R8 Ge (space group R-3), +3% biaxial strain in the (0001) plane, other dimensions held | GFN1-xTB (tight binding) | computed band gap 0.00 eV
MgZnHfSnO6 (space group R3) | DFT (r2SCAN) | cell parameter a 5.248 Å | c 14.23 Å | theoretical density 7.089 g cm⁻³ | mean nearest-neighbor separation 2.014 Å | smallest first-neighbour distance of magnesium 2.027 Å | largest Mg–ligand distance in the first coordination shell 2.180 Å
trigonal Ge₂Y₂Te₅ (space group P-3m1) | HSE06@PBE | computed lowest direct bandgap 1.332 eV
SnSi5 (space group Imm2), on the lattice of GeSi5 | PET-OMat-S (machine-learned potential) | compression modulus 103 GPa
rock-salt TiC (space group Fm-3m) | r2SCAN+rVV10 | density of states N(E) averaged over approximately E_F ± 0.2 eV 0.130 states/eV per atom | VRH shear modulus G 195.4 GPa | Young's modulus (Voigt–Reuss–Hill average) 471.5 GPa | C11 547.8 GPa | C12 127.5 GPa | C44 186.2 GPa [experimental value: shear modulus 186 GPa (single crystal, 298 K, carbon-deficient, C/Ti 0.91), Young's modulus 462 GPa (298 K, average value), C11 500 GPa (cubic, single crystal, 298 K), C12 113 GPa (NaCl structure), C44 175 GPa (cubic, single crystal, 298 K)]
hexagonal RbC₈ (space group P6/mmm), biaxial ε_∥ = +2%, (0001) plane | DFT-PBEsol (remark: doubtful) | out-of-plane strain ε_⊥ for the (0001) orientation -1.073 %
orthorhombic Mo₃ReS₈ (space group Imm2), biaxial ε_∥ = +1%, (010) plane | PBE+D3(BJ) | atomic volume 17.4 Å3/atom
MnBi₂S₄, nanosheet | WC | maximum atom-resolved spin moment 4.225 μ_B
orthorhombic MgSnO₃ (space group Pnma) | DFT-PBEsol | atomic volume 11.0 Å3/atom
Ruddlesden–Popper K₂NiF₄ | DFT (LDA) (remark: not the ground state; doubtful: it includes the strain energy of another functional's geometry) | formation energy from the elements -2.46 eV per atom
rhombohedral SbFeO₃ (space group R3m) | PET-OMat-S (machine-learned potential) | lowest optical phonon frequency at Γ (imaginary shown as negative) 178.4 1/cm
orthorhombic Gd₅Cu₂In₃ (space group Cmcm) | PBE+U | atomic volume 26.3 Å3/atom
orthorhombic VWN₂ (space group Imm2), uniaxial strain ∥ [100]: -3% | r2SCAN+rVV10 | density of states N(E) averaged over approximately E_F ± 0.2 eV 0.484 states/eV per atom | average v_F 4.291 10⁵ m/s
orthorhombic Pb₃HfZr₂O₉ (space group Cmmm) | HSE06@PBE | computed band gap 3.51 eV
trigonal In₃NP₂ (space group P3m1) | PET-OMat-S (machine-learned potential) | formation energy from the elements 0.00 eV per atom
tetragonal Sc₂BC₂ (space group I4/mmm) | DFT-PBEsol | density of states N(E) averaged over approximately E_F ± 0.2 eV 0.381 states/eV per atom
orthorhombic Ca₂MnF₆ (space group Cmce) | PBE+U | magnetic moment 0.00 Bohr magnetons per atom
tetragonal LiBe₂SiGe (space group P4/nmm), biaxial ε_∥ = -1%, (001) plane | DFT (LDA) (remark: doubtful) | density of states N(E) averaged over approximately E_F ± 0.2 eV 0.194 states/eV per atom
orthorhombic TiSi₂O₆ (space group C222), biaxial ε_∥ = -1.5%, (001) plane | rigid-ion Morse (force field) | energy difference ΔE with respect to the unstrained lattice 2.615 meV per atom | mean in-plane stress σ_∥ (positive = tensile) -1.809 GPa
orthorhombic Pd₅Al₃ (space group Pbam) | DFT-PBE | density of states N(E) averaged over approximately E_F ± 0.4 eV 0.308 states/eV per atom
monoclinic ScInGaN₃ (space group Cm) | PBE0 | computed lowest direct bandgap 3.231 eV
polar orthorhombic ZrO₂ | r2SCAN+rVV10 | atomic volume 11.3 Å3/atom [experimental value: volume 11.28 Å³/atom (diffraction)]
orthorhombic HfVO₄ (space group Pmmn), pressurized to 8 GPa | DFT-PBE | maximum atom-resolved spin moment 1.275 μ_B
PdTiMoSe₆, nanosheet | vdW-DF-cx (remark: doubtful) | workfunction 5.38 eV
NiS (space group P42/mmc), on the lattice of PtS | DFT-PBEsol (remark: doubtful) | density of states N(E) averaged over approximately E_F ± 0.2 eV 0.601 states/eV per atom
rhombohedral Sn₂SSe (space group R-3m) | DFT-PBE | atomic volume 26.4 Å3/atom
2H-SiC (space group P63mc), started as wurtzite | DFT-PBEsol | formation energy from the elements -0.28 eV per atom [experimental value: SiC (β, cubic, F-43m): formation enthalpy -65 kJ/mol (298 K)]
Sc3InN4 (space group C2/m) | DFT-PBE | average electron effective mass 0.41 m_0
monoclinic In₄S₃Te₃ (space group Cm) | PBE+D3 | formation energy from the elements -0.51 eV per atom
tetragonal NaScO₂ (space group I4₁/amd) | DFT-PBEsol | atomic volume 11.2 Å3/atom [experimental value: NaScO2 (R-3m): volume 11.77 Å³/atom (diffraction)]
orthorhombic NbTi₂SnO₈ (space group Imm2) | SevenNet-0 (machine-learned potential) | atomic volume 11.6 Å3/atom
orthorhombic CdCl₂ (space group Pnnm) | DFT-PBEsol | atomic volume 24.4 Å3/atom [experimental value: CdCl2 (R-3m): volume 24.94 Å³/atom (diffraction)]